First-principles data

- WMoCo6 in P-6m2, +2% uniaxial strain along [0001]: EAM (force field) strain energy per atom 3.921 meV per atom, axial stress under uniaxial loading (tensile positive) 5.074 GPa
- As1 In4 N3 in No. 38, +2% biaxial strain in the (010) plane: DFT (PBE) DOS near EF (about ±0.2 eV) 0.122 states/eV per atom, strain energy per atom 6.900 meV per atom, average in-plane stress (tensile positive) 2.969 GPa
- tellurium dioxide in No. 19: DFT (PBEsol) ΔEf -1.11 eV atom⁻¹ [lab value: TeO2 (P41212): formation enthalpy = -322.6 kJ/mol (298 K)]
- Cd7 S5 Se2 in No. 119, +3.38% shear strain between [001] and [110]: DFT-LDA direction-averaged hole mass mh (harmonic mean) 0.212 m₀
- Si3 Sn2 in No. 44, on the lattice of Ge2Si3: DFT (PBEsol) mean NN distance 2.309 Å, mean Sn-site bond distance (CN = 4) 2.481 Å
- 27R-silicon carbide, +1.6% uniaxial strain along [11-20], other dimensions held: DFT (PBEsol) mean NN distance 1.890 Å, min. C–1NN distance 1.889 Å, longest C–X distance (X = first-shell neighbor) 1.901 Å
- wurtzite gallium phosphide: PET-OMAD-S (machine-learned potential) elastic constant C44 37.10 GPa, ν_VRH 0.259, hardness (Vickers, empirical estimate) 6.702 GPa, vL (polycrystal) 5.726 km/s, transverse acoustic velocity vT in polycrystalline form 3.267 km/s, Debye temperature from elastic constants 397.5 K [lab value: GaP (F-43m): Poisson's ratio = 0.31 (single crystal), Knoop hardness = 9.45 GPa (25 g load, varies by ±1550 MPa with indenter orientation), longitudinal speed of sound = 6.32 km/s (298 K), transverse speed of sound = 3.75 km/s, Debye temperature = 446 K (300 K)]
- cesium bromide in No. 221, on the lattice of TlBr: GW (G₀W₀@PBE) calculated minimum direct energy gap 6.283 eV [lab value: unstrained CsBr (CsCl type, Pm-3m): band gap = 7.3 eV (mostly low-temperature values)]
- CSi7 in Pm: DFT (PBE) DOS near EF (about ±0.2 eV) 0.074 states/eV per atom
- Al2 Au1 in No. 140, at 9 GPa: DFT (PBEsol) DOS near EF (about ±0.2 eV) 0.338 states/eV per atom
- B2 MgAu in Pm-3m: PET-OMat-S (machine-learned potential) cell volume per atom 18.0 Å³ per atom [lab value: volume = 17.48 Å³/atom (diffraction)]
- Ga1 In1 O3 in No. 140: r2SCAN meta-GGA direction-averaged hole mass mh (harmonic mean) 0.967 m₀
- S2 Se3 Sn8 Te3 in No. 25: HSE06@PBE (remark: doubtful: the gap is so narrow that the bands may be crossed or inverted) calculated minimum direct energy gap 0.386 eV
- Cl6 Cs4 Zn1 in No. 229: DFT (PBEsol) (remark: without LO-TO splitting) highest-frequency Γ mode without LO–TO splitting 204 cm-1
- Si4 Ti1 W2 Zr1 in No. 6, +1.5% biaxial strain in the (001) plane: DFT (PBE) cell volume per atom 15.4 Å³ per atom
- S1 Te1 W1 in No. 160, +1% biaxial strain in the (0001) plane, other dimensions held: HSE06@PBE calculated minimum direct energy gap 1.940 eV
- Pd1 Pt1 V6 in No. 123, -1% biaxial strain in the (001) plane: MACE-MPA-0 (machine-learned potential) strain energy per atom 1.245 meV per atom, average in-plane stress (tensile positive) -1.422 GPa
- In1 Li3 in No. 225: DFT (PBEsol) DOS near EF (about ±0.2 eV) 0.394 states/eV per atom, ⟨vF⟩ 8.527 10⁵ m/s, Voigt–Reuss–Hill shear modulus 15.59 GPa, VRH Young's modulus 39.18 GPa, elastic constant C11 35.04 GPa, elastic constant C12 22.74 GPa
- Ga2 Se3 Te1 Tl2 in No. 156: MACE-MPA-0+D3(BJ) (machine-learned potential) ΔEf -0.31 eV atom⁻¹
- NbWS2Te2 in P-6m2, +5.4% shear strain between [11-20] and [1-100]: DFT-LDA DOS near EF (about ±0.2 eV) 0.597 states/eV per atom
- C1 N1 Ta2 in No. 129: WC cell volume per atom 10.8 Å³ per atom
- sinoite (disilicon dinitride oxide), at 10 GPa: PET-OMAD-S (machine-learned potential) cell volume per atom 10.8 Å³ per atom [lab value: Si2N2O (Cmc21) at ambient pressure: volume = 11.76 Å³/atom (diffraction)]
- MoSn4S10 in P-3m1: rVV10 softest optical mode frequency at q = 0 (negative if unstable) -134.9 cm-1
- Mn1 Pt1 S2 in No. 164: DFT (PBE) (remark: not the ground state) DOS near EF (about ±0.4 eV) 0.598 states/eV per atom, largest atomic spin magnetic moment 3.438 μ_B
- fct CoPt: DFT (PBE) DOS near EF (about ±0.2 eV) 1.129 states/eV per atom, ⟨vF⟩ 3.798 10⁵ m/s, spin polarisation of the electronic states near the Fermi level -64.21 %, largest atomic spin magnetic moment 1.953 μ_B [lab value: ordered moment = 1.7 μB (for Co, on a powder)]
- Er1 Ni1 Sn4 in No. 65: DFT (PBE) ΔEf -0.33 eV atom⁻¹
- CdMnSe2 in Cm: r2SCAN meta-GGA largest atomic spin magnetic moment 4.227 μ_B
- C1 O4 Si1 in No. 216: DFT (PBE) ν_VRH 0.329, vL (polycrystal) 11.17 km/s, transverse acoustic velocity vT in polycrystalline form 5.645 km/s, Debye temperature from elastic constants 788.7 K
- O5 Sc2 Zn2 in No. 194, -0.75% biaxial strain in the (11-20) plane: rigid-ion Morse (force field) strain energy per atom 0.841 meV per atom, average in-plane stress (tensile positive) -1.427 GPa
- HfRuN2 in P-3m1: AM05 DOS at the Fermi level 0.772 states/eV per atom, ⟨vF⟩ 2.091 10⁵ m/s
- C3 Hf4 N4 Zr3 in No. 107, +1% uniaxial strain along [100]: PET-MAD-S 1.6 (machine-learned potential) cell volume per atom 12.3 Å³ per atom
- KSc2AgTe4 in P2/m: PET-MAD-S 1.6 (machine-learned potential) bulk modulus B0 36 GPa